{"formula": "gadolinium scandate", "sg": "Pnma", "xc": "r2SCAN meta-GGA", "remark": "without LO-TO splitting", "highest phonon wavenumber at q = 0 (without LO–TO splitting) [cm⁻¹]": 663, "lab value": "highest zone-centre phonon = 669 cm⁻¹ (single crystal, polarized Raman scattering at room temperature)"}
{"formula": "Sr2HfS4 (strontium hafnium sulfide)", "sg": "Pbam", "xc": "r2SCAN+rVV10", "atomic volume [Å³ per atom]": 25}
{"formula": "Mo2TcC", "sg": "R-3m", "case": "(10-17) surface", "xc": "r2SCAN meta-GGA", "surface energy per unit area [J/m²]": 2.1}
{"formula": "SrAu2Sn2", "sg": "P4/nmm", "case": "(110) surface", "xc": "r2SCAN meta-GGA", "vacuum work function [eV]": 3.7}
{"formula": "half-Heusler LiGaSn", "sg": "F-43m", "xc": "r2SCAN+rVV10", "atomic volume [Å³ per atom]": 21}
{"formula": "MgNi3Rh3P4 (magnesium nickel rhodium phosphide)", "sg": "P-6m2", "xc": "r2SCAN meta-GGA", "density [g/cm^3]": 7.49, "energy relative to the most stable decomposition products [meV per atom]": 34, "cohesive energy (E_coh) [eV per atom]": 4.83, "total density of states (TDOS) at EF [per eV per atom]": 0.39}
{"formula": "Sr4RuO6 (strontium ruthenium oxide)", "sg": "R-3c", "xc": "r2SCAN meta-GGA", "bulk modulus B [GPa]": 106}
{"formula": "RhWO4 (rhodium tungsten oxide)", "sg": "Cmmm", "xc": "r2SCAN+U", "shear modulus [GPa]": 110, "elastic modulus (E) [GPa]": 289}
{"formula": "BaCaAg4", "sg": "P6/mmm", "xc": "r2SCAN meta-GGA", "ΔEf [eV per atom]": -0.3}
{"formula": "Cu3Mg2TaO6 (copper magnesium tantalum oxide)", "sg": "C2/m", "case": "temperature: 300", "xc": "Boltzmann equation in PET-MAD, on a structure that the potential relaxed and DFT didn't", "average lattice thermal conductivity at room temperature from the Boltzmann transport equation with a machine-learned potential [W m⁻¹ K⁻¹]": 5.35, "κL along the highest-κL direction (BTE, MLIP, 300 K) [W m⁻¹ K⁻¹]": 8.55, "lowest directional lattice thermal conductivity at room temperature from the Boltzmann transport equation with a machine-learning interatomic potential [W m⁻¹ K⁻¹]": 3.08, "lattice thermal conductivity anisotropy ratio κ_max/κ_min at room temperature (BTE, machine-learned potential)": 2.78, "mean phonon thermal conductivity κph at room temperature for isotopically pure material (Boltzmann transport, machine-learned force field) [W m⁻¹ K⁻¹]": 5.43, "average phonon broadening relative to mode frequency at room temperature from the BTE with a machine-learning force field [%]": 2.65}
{"formula": "MgNiP2O7", "sg": "Cc", "xc": "r2SCAN+U", "shear modulus [GPa]": 58, "elastic modulus (E) [GPa]": 149}
{"formula": "4H-gallium selenide", "xc": "r2SCAN+rVV10", "bulk modulus B [GPa]": 32, "lab value": "GaSe (P-6m2): bulk modulus = 28.6 GPa (the Reuss average, which is a lower bound, from measured elastic constants)"}